| crystal | space group | case | functional | remark | result | expt. |
|---|---|---|---|---|---|---|
| NaLiTa2O6 | Cmmm, #65 | - | LDA | doubtful: the cell and its end members may not have kept one structure | mixing energy relative to NaTaO3 and LiTaO3 in the P4/mbm structure 3.615 meV atom⁻¹ | - |
| alpha-SnS | Pnma | (110) surface, 7.6 Å film | PBE0@PBE | - | computed smallest direct gap 2.286 eV | bulk SnS (alpha-SnS, orthorhombic Pnma): smallest direct gap = 1.3 eV (single crystal, 300 K, spectroscopic ellipsometry) |
| molybdenum disulphide | - | neutral S-site vacancy (V_S) in a sheet, +1.2% in-plane biaxial strain, 36-atom supercell | HSE06 | - | E_vac − E_VBM 6.2 eV | - |
| wurtzite gallium nitride(10-10) surface | P6_3mc, #186 | 11.0 Å slab | GGA-PBE | doubtful: it includes the strain energy of another functional's geometry | surface energy 1.9 J/m² | - |
| GeSi2N4(010) surface | P2_1/m, #11 | 5.9 Å slab | PBE+D3(BJ) | - | E_vac − E_VBM 6.3 eV | - |
| δ-AuSn | P63/mmc | (11-20) surface, 8.6 Å film | PET-MAD-S 1.6 (machine-learned potential) | - | surface energy 0.8 J/m² | - |
| YScSi2O7 | C2/m, #12 | neutral interstitial Si (Si_i), relative to the pure elements, supercell of 44 atoms | GGA-PBE | doubtful: it includes the strain energy of another functional's geometry | formation energy 4.9 eV | - |
| ilmenite lithium niobate | - | - | r²SCAN | - | elastic stiffness constant C44 21.87 GPa; Poisson's ratio νH in the Hill approximation 0.304; longitudinal wave velocity of the polycrystalline aggregate 5.734 km s⁻¹; transverse wave speed cT in a polycrystalline solid 3.042 km s⁻¹; Debye temperature (elastic) 453.3 K | LiNbO3 (R3c): longitudinal speed of sound = 6.57 km/s (acoustic velocity for backward Brillouin scattering), Debye temperature = 571 K (single crystal, from elastic constants, niobium-rich crystal, from measured elastic constants); LiNbO3 (trigonal, R3c): Poisson's ratio = 0.261 (single crystal, 298 K, Hill average of single-crystal constants, adiabatic, ultrasonic pulse), transverse speed of sound = 3.777 km/s (single crystal, 293 K, Hill average of single-crystal constants, adiabatic, resonance) |